DFT results

When GaPtSr (P63/mmc) is calculated with PBEsol, the cell volume per atom is 23 Å³/atom.

When IrNiW2 (P4/mmm) is calculated with PET-OMat-S (machine-learned potential), the cell volume per atom is 14 Å³/atom.

We ran HSE06 on NbTa2W2 (I4mm) and found that its cell volume per atom is 17 Å³/atom.

When MgScTiCSn (Pmmm) (+0.75% uniaxial strain along [010]) is calculated with HSE06, the cell volume per atom is 17 Å³/atom.

We ran rigid-ion Morse (force field) on SrTiO3 (R-3) (+3% biaxial strain in the (10-10) plane) and found that its cell volume per atom is 14 Å³/atom. When unstrained SrTiO3 (Pm-3m) is measured, the volume is 11.91 Å³/atom (diffraction).

We ran PBEsol on TaAu (P4/nmm) (-2.4% uniaxial strain along [100]) and found that its cell volume per atom is 17 Å³/atom.

We ran PBEsol on RhPt3Zn4 (P4/mmm) and found that its cell volume per atom is 14 Å³/atom.

When Zn6Se5S (P31m) is calculated with PET-MAD-S 1.6 (machine-learned potential), the cell volume per atom is 22 Å³/atom.